C5H15B10IO2 (P-1): calculated and measured properties

Volume
- measured: 10.59 Å³/atom (173 K, diffraction)
- calculated, r2SCAN+rVV10: 10.04 Å³/atom